Simulation summary

Compound & Symmetry & System & Theory & Theoretical E$_{g}$ (direct) [eV] & observed \\
\hline
Al$_{5}$InSb$_{6}$ & P3m1 & - & DFT-LDA & 0.534 & - \\
Al$_{2}$GaBN$_{4}$ & I$\bar{4}$ & - & M05 & 5.180 & - \\
In$_{2}$O$_{3}$ (indium(III) oxide) & C2/m & - & HSE06 hybrid DFT & 2.595 & In2O3 (bixbyite, Ia-3): optical gap = 3.71 eV \\
AlIn$_{2}$N$_{3}$ & I$\bar{4}$m2 & - & GLLB-SC & 1.312 & - \\
PdNa$_{2}$H$_{6}$ & Fm$\bar{3}$m & under uniaxial strain of +3% in the [001] direction & MS0 & 4.282 & - \\
AgAsS & Pnma & - & HSE06 hybrid DFT & 0.716 & - \\
ordered PbSe$_{0.5}$Te$_{0.5}$ & P4/nmm & - & DFT-LDA & 0.366 & PbSe0.5Te0.5 (alloy, Fm-3m): band gap = 0.3 eV (300 K, optical gap) \\
AlGa$_{2}$InP$_{4}$ & P3m1 & - & evGW0@r²SCAN & 2.156 & - \\